Computed values

| formula | space group | case | measured | method | remark | result |
|---|---|---|---|---|---|---|
| Sr2HfPtO6 | C2/m, #12 | at 5 GPa | - | HSE | - | lattice parameter along the a axis 9.714 Å; cell length b 5.593 Å; cell length c 5.660 Å; density 8.553 g/cm^3; average nearest-neighbor distance ⟨dNN⟩ 2.093 Å; smallest first-neighbour distance of strontium 2.508 Å |
| Hf3Co3Cu4 | P3m1, #156 | - | - | GGA-PBEsol | - | DOS near EF (about ±0.2 eV) 1.004 states/eV per atom; spin polarisation in the vicinity of the Fermi level -41.60 %; largest atomic spin magnetic moment 1.755 μB |
| hydrogen bromide phase III | Cmc2_1, #36 | - | volume = 23.36 Å³/atom (diffraction) | MACE-MPA-0+D3(BJ) (machine-learned potential) | doubtful: it relaxed to a cell whose proportions differ from the given one's by over 8% | atomic volume 24 Å³ per atom |
| carbon dioxide (CO2) | Fm-3m, #225 | - | CO2 (Pa-3): volume = 14.82 Å³/atom (150 K, diffraction) | rev-vdW-DF2 | - | atomic volume 7 Å³ per atom |
| K4Na2SbBi | P-6m2, #187 | -3.6% uniaxial strain along [1-100] | - | GW (G0W0 from HSE06) | - | theoretical band gap 0.8 eV |
| La2OsIrSi4 | Amm2 | - | - | OFR2 | - | formation energy -0.9 eV atom⁻¹ |
| NaAc2FeSe6 | Fm-3m, #225 | - | - | HSE | - | DOS near EF (about ±0.2 eV) 0.266 states/eV per atom; largest atomic spin magnetic moment 3.371 μB |
| Co6NiTa2Sn2 | P3m1, #156 | - | - | vdW-DF-C09 | - | theoretical band gap 0.0 eV |
| MgPb3S4 | R-3m | - | - | r²SCAN | - | bulk modulus K 62 GPa |
| Cr5NiTe8 | P2/m | -1% biaxial strain in the (001) plane | - | GGA-PBEsol | - | atomic volume 22 Å³ per atom |
| xenon (Xe) | Fm-3m, #225 | - | - | DFT-LDA | - | atomic volume 49 Å³ per atom |
| HfCr3Al2C2 | P3m1 | - | - | HSEsol+SOC | - | theoretical band gap 0.0 eV |